Calculations on the (11-20) surface of GaAlNAs (P3m1) (3.6 Å film) with DFT-PBE yield an electron affinity of 3.29 eV.
With DFT-PBE, we obtain for EuF$_2$ (Fm-3m) a largest atomic spin magnetic moment of 6.825 Bohr magnetons.
Calculations on neutral magnesium on the gold site in MgBe$_4$Au$_3$ (R3) (cell size N$_{atoms}$ = 32) with DFT-PBE yield an average displacement of first-nearest-neighbor atoms away from the defect site of 0.057 Å and a maximum change in position of a host atom of 0.431 Å.
Calculations on the neutral silicon vacancy (next to 3 Nb, 9 Si and 2 Zr) in ZrNb$_2$TaSi$_8$ (C222) (36-atom simulation cell, with respect to the elemental phases) with rev-vdW-DF2 (remark: doubtful: it includes the strain energy of another functional's geometry) yield an energy of formation of 1.81 eV.
With AM05, we obtain for the (111) surface of diamond cubic Si (Fd-3m) (18.9 Å film, hydrogen-capped) a calculated min. direct gap of 0.950 eV. In experiments on bulk Si (Fd-3m), the smallest direct gap is 3.4 eV (298 K, at Γ).
Calculations on the neutral aluminum vacancy in Ni$_2$TiAl (Fm-3m) (cell size N$_{atoms}$ = 32) with DFT-PBEsol yield an average displacement of first-nearest-neighbor atoms away from the defect site of -0.011 Å and a maximum change in position of a host atom of 0.042 Å.
With DFT-PBE, we obtain for a neutral C vacancy in rock-salt ZrC (Fm-3m) (32-atom cell, C-rich) (remark: doubtful: it includes the strain energy of another functional's geometry) an energy of formation of 1.18 eV.
With PET-OMAD-S (machine-learned potential), we obtain for a neutral Al vacancy in LaAlSi (I41md) (30-atom cell, from the pure elements) an energy of formation of 0.50 eV.
Calculations on the (010) surface plane of Rh2O3(II)-type In$_2$O$_3$ (t$_{film}$ = 8.3 Å) with DFT-r2SCAN yield a calculated energy gap of 0.79 eV. When bulk In2O3 (Ia-3) is measured, the band gap is 2.7 eV (300 K, indirect).
With DFT-PBEsol, we obtain for the (100) surface plane of NbW (Cmmm) (t$_{film}$ = 11.2 Å) a work function Φ of 3.99 eV.
With DFT (LDA), we obtain for a slab cut parallel to the (110) plane of CoFe (about 12 Å thick, with platinum in place of the outermost iron) a D(E) averaged from about 0.2 eV below to about 0.2 eV above E$_F$ of 0.987 states/eV per atom, a degree of spin polarisation around E$_F$ of -43.86 % and a largest atomic spin magnetic moment of 2.597 Bohr magnetons.
Calculations on MgZn$_5$O$_6$ (P31m) with SevenNet-0 (machine-learned potential) yield an E$_{form}$ of -1.67 eV atom⁻¹.
Calculations on zinc-blende ZnTe with DFT (LDA) yield a maximum zone-centre phonon frequency ω$_{max}$ of the modelled cell of 190.8 1/cm.
Calculations on the (110) surface plane of PdAu (P4/nmm) (t$_{film}$ = 4.0 Å) with DFT-r2SCAN (remark: doubtful: it includes the strain energy of another functional's geometry) yield a surface energy γ of 1.48 J/m².
Calculations on an indium dopant on a tungsten site in 2H-WSe$_2$ (1 in every 8 substituted) with r2SCAN+rVV10 yield a largest atomic spin magnetic moment of 0.094 Bohr magnetons.
With PBE0@PBE, we obtain for a freestanding sheet of 1T-HfSe$_2$ (1 monolayer) a calculated energy gap of 1.99 eV. Measurements on bulk HfSe2 (P-3m1) find a band gap of 1.1 eV.
With DFT (LDA), we obtain for Li2AgP (P63/mmc) a D(E) averaged from about 0.4 eV below to about 0.4 eV above E$_F$ of 0.068 states/eV per atom.
Calculations on a neutral In vacancy in InAlN2 (I-42d) (32-atom cell, from the pure elements) with DFT-PBEsol (remark: doubtful: the cell, or its vacuum, may be too small for this result) yield an energy of formation of 5.73 eV.
With DFT (LDA), we obtain for a freestanding sheet of tetradymite-type Bi$_2$Se$_2$Te (2L) a valence band maximum below the vacuum level of 5.65 eV.
Calculations on alpha-quartz GeO2 (P3121) with LAK (remark: doubtful: it includes the strain energy of another functional's geometry) yield an E$_{form}$ of -1.88 eV atom⁻¹. Experiment gives it a formation enthalpy of -551 kJ/mol (hexagonal, 298 K).
With LAK, we obtain for Sr2HfZrO6 (P4/mbm) a calculated energy gap of 4.63 eV.
With revPBE, we obtain for the (001) surface plane of Li$_4$RhH$_4$ (I4/m) (t$_{film}$ = 8.0 Å) (remark: doubtful: it includes the strain energy of another functional's geometry) a surface energy γ of 0.62 J/m².
Calculations on BaGa$_2$As$_2$ (P2$_1$/c) with DFT-PBEsol yield a cell volume per atom of 25.3 Å³/atom. Measurements on BaGa2As2 (P21/c) find a volume of 25.62 Å³/atom (200 K, diffraction).
With SevenNet-l3i5 (machine-learned potential), we obtain for an antimony dopant on a silicon site (next to 2 Ge, 3 Si and 5 W) in W$_3$Ge$_2$Si$_4$ (C2/m) (1 in every 12 substituted) a substitution energy of 2.05 eV.